compound, space group, case, theory, remark, result, observed
Sb4 Si3, "P6_3/m, #176", "+3% uniaxial strain along [1-100], other dimensions held", PBEsol, -, "energy relative to the unstrained cell 4.372 meV/atom; uniaxial stress, positive in tension 1.508 GPa", -
Br1 Cl1 Cu1, -, nanosheet, r2SCAN, -, lowest optical phonon at the zone centre (negative if imaginary) 54.55 cm⁻¹, -
Ba1 Ca1 O6 Ti2, "P4/mmm, #123", P4/mmm order with 33% unlike pairs, PBE0, doubtful: it includes the strain energy of another functional's geometry, energy relative to the Fm-3m order -18.82 meV/atom, -
Ge9 Si7, "Pm, #6", -, PBEsol, -, lattice constant a 6.787 Å; lattice constant b 3.927 Å; lattice constant c 12.87 Å; density 4.116 g/cm³; mean distance to the nearest neighbour 2.385 Å; β of the conventional cell 90.02 °, -
Al5 C3 N1, "P6_3/mmc, #194", -1% uniaxial strain along [0001], PBEsol, -, volume 11 Å³/atom, unstrained Al5 C3 N1 (P63mc): volume 11.22 Å³/atom (diffraction)
RuCoNiSi6, P3m1, -, PET-OMat-S (machine-learned potential), -, lowest optical phonon at the zone centre (negative if imaginary) 81.43 cm⁻¹, -
Te1 Zn1, "P6_3mc, #186", "+2% biaxial strain in the (0001) plane, other dimensions held", PET-MAD-S 1.6+D3(BJ) (machine-learned potential), -, "energy relative to the unstrained cell 7.876 meV/atom; mean in-plane stress, positive in tension 2.173 GPa", -
Ag1 K2 S4 Ta1, "Fddd, #70", -, r2SCAN, -, lattice constant a 5.943 Å; lattice constant b 13.30 Å; lattice constant c 22.72 Å; density 3.664 g/cm³; mean distance to the nearest neighbour 2.588 Å, "a = 5.929, b = 13.197, c = 22.645 Å (diffraction, on the paper's own axes)"
honeycomb Na2IrO3, -, -1.2% uniaxial strain along [010], PBEsol, -, lattice constant a 5.488 Å; lattice constant b 9.323 Å; lattice constant c 5.566 Å; density 7.073 g/cm³; mean distance to the nearest neighbour 2.110 Å; shortest distance from Ir to its first shell of neighbours 2.025 Å, "Na2IrO3 (monoclinic honeycomb, C2/m): a = 5.427, b = 9.395, c = 5.614 Å (single crystal, x-ray diffraction, on the paper's own axes)"
Ge3 N8 Si1 Sn2, "C2/m, #12", +0.8% uniaxial strain along [100], MACE-MPA-0 (machine-learned potential), -, "energy relative to the unstrained cell 0.656 meV/atom; uniaxial stress, positive in tension 2.382 GPa", -
Pb3Nb2O8, C2, -, PBE, -, energy of formation -2.0 eV/atom, -
SrIn2, P6/mmm, -, SCAN, -, density of states within about 0.2 eV of the Fermi level 0.506 states/eV per atom, -
Ge1 Si3, "R3m, #160", -, GFN1-xTB (tight binding), doubtful: the gap is so narrow that the bands may be inverted, mean electron mass 0.32 m_e, -
MnLa2Se2Te2, -, sheet, PBE, -, mean electron mass 0.69 m_e, -
Pt1 S1, "P4_2/mmc, #131", -3% biaxial strain in the (100) plane, rev-vdW-DF2, -, calculated band gap 0.2 eV, "unstrained Pt1 S1 (P42/mmc): band gap 1.4 eV (powder, diffuse reflectance)"
Mo1 S4 W1, "P-6m2, #187", -, GFN1-xTB (tight binding), doubtful: it relaxed to a cell whose proportions differ from the given one's by over 8%, volume 17 Å³/atom, -
As2 Cr1 Mn1, "Pmc2_1, #26", -, PBE, -, largest spin moment on one atom 1.933 μB, -
Na2Sb2O3S3, R3, -, SevenNet-l3i5 (machine-learned potential), without LO-TO splitting, top optical phonon 636 cm-1, -
InBN2, P3m1, -, mBJ, -, mean electron mass 0.26 m_e, -
face-centered cubic Ti, -, -0.8% uniaxial strain along [110], PBE, -, volume 17 Å³/atom, unstrained Ti (P63/mmc): volume 17.66 Å³/atom (diffraction)
As2 O6 Pb1, "P-31m, #162", on the lattice of HgAs2O6, MACE-MPA-0 (machine-learned potential), -, shear modulus (Hill average) 67.00 GPa; Young's modulus (Hill average) 177.4 GPa; elastic constant C11 315.6 GPa; elastic constant C12 142.7 GPa; elastic constant C13 118.1 GPa; elastic constant C33 188.3 GPa, -
Al1 Cu3 In2 O6, "C2/m, #12", +3% biaxial strain in the (010) plane, PBE, -, calculated band gap 0.3 eV, -
Ag1 Cu1 Sn1, "I4/mmm, #139", -, LDA, -, density of states within about 0.2 eV of the Fermi level 0.316 states/eV per atom, -
Mo2 Ta1 Ti1, "Imm2, #44", -, PBEsol, -, calculated band gap 0.0 eV, -